Benchmark for NdRh2Si2 (I4/mmm)

Volume
- calculated, r²SCAN: 16.96 Å³/atom
- calculated, GGA-PBEsol: 16.6 Å³/atom
- calculated, CHGNet 0.3.0 (machine-learned potential): 17.19 Å³/atom
- calculated, GGA-PBE: 17.16 Å³/atom
- calculated, MACE-MPA-0 (machine-learned potential): 17.28 Å³/atom
- experiment: 16.59 Å³/atom (diffraction)
- experiment: 16.48 Å³/atom (diffraction)

Lattice constant a
- calculated, GGA-PBEsol: 4.058 Å
- experiment: 4.069 Å (diffraction)
- experiment: 4.059 Å (powder diffraction)

Lattice constant c
- calculated, GGA-PBEsol: 10.09 Å
- experiment: 10.11 Å
- experiment: 10.003 Å (diffraction)
- experiment: 10.12 Å (diffraction)